Computed values

[vdW-DF2] AuGa2 in Fm-3m: heat of formation = -0.2 eV atom⁻¹
[RPA] MoSi2-type CuHf2 in I4/mmm, using the r²SCAN-relaxed structure: heat of formation = -0.1 eV atom⁻¹
[HLE17] chalcopyrite CuGaS2 in I-42d, using the r²SCAN-relaxed structure: theoretical band-gap energy = 1.5 eV [measured: band gap = 2.49 eV]
[PBEsol] dysprosium gallium garnet (Dy3Ga5O12): cell volume per atom = 12 A^3/atom [measured: volume = 11.65 Å³/atom (300 K, diffraction)]
[r2SCANh] phenakite-type BeF4Li2: theoretical band-gap energy = 9.7 eV
[r2SCAN] zinc-blende SZn: high-frequency dielectric constant ε∞ = 5.33 [measured: electronic permittivity = 5.1 (cubic, 298 K)]
[vdW-DF2] BiO8Se2V in P2_1/c: cell volume per atom = 15 A^3/atom [measured: volume = 13.71 Å³/atom (293 K, diffraction)]
[HSE06] EuKPSe4 in P2_1/m: net spin moment = 1.0 Bohr magnetons per atom